First-principles data

GGA-PBE predicts that RuPt4 in I4/mmm has a bulk modulus B_0 of 263 GPa.
SevenNet-l3i5 (machine-learned potential) predicts that ordered AuAl1.25Ga0.75 in P-43m has a bulk modulus B_0 of 87 GPa.
SevenNet-l3i5 (machine-learned potential) gives ordered CuIn0.5Al0.5O2 in P2/m a bulk modulus B_0 of 150 GPa.
DFT-LDA predicts that rock-salt cadmium monosulfide in Fm-3m has a bulk modulus B_0 of 101 GPa. Measurements on CdS (greenockite, P63mc) find a bulk modulus of 60.7 GPa (single crystal, 298 K, adiabatic, constant electric field).
PET-MAD-S 1.6 (machine-learned potential) gives zinc-blende Si0.5Ge0.5 in F-43m a bulk modulus B_0 of 78 GPa.
PET-OMAD-S+D3(BJ) (machine-learned potential) gives Sb6SeTe8 in Cm a bulk modulus B_0 of 49 GPa.
GGA-PBEsol gives rock-salt stannous telluride in Fm-3m a bulk modulus B_0 of 48 GPa. Experiment gives it a bulk modulus of 37.8 GPa (isotropic average of measured elastic constants).
GGA-PBEsol predicts that BeGePAs in R3m has a bulk modulus B_0 of 81 GPa.
r²SCAN predicts that beta-Al2TiO5 in Cmcm has a bulk modulus B_0 of 203 GPa.
MACE-MPA-0 (machine-learned potential) gives cubic antiperovskite Ca3GeO a bulk modulus B_0 of 61 GPa.
PET-OMat-S (machine-learned potential) gives iron orthotantalate in Cmcm a bulk modulus B_0 of 83 GPa.
PET-OMat-S+D3(BJ) (machine-learned potential) gives Co2SbAsS2 in P2_1 a bulk modulus B_0 of 139 GPa.
MACE-MPA-0+D3(BJ) (machine-learned potential) predicts that Mg3SeO6 in R-3 has a bulk modulus B_0 of 141 GPa.
MACE-MPA-0 (machine-learned potential) gives ordered Mg0.2Cd0.8Se in I-4m2 a bulk modulus B_0 of 40 GPa.
PBE+D3 predicts that zinc-blende CdTe in F-43m has a bulk modulus B_0 of 40 GPa. In experiments on CdTe (F-43m), the bulk modulus is 42 GPa (zincblende, powder, high-pressure XRD).
GGA-PBEsol predicts that YSc4GaN6 in P2/m has a bulk modulus B_0 of 199 GPa.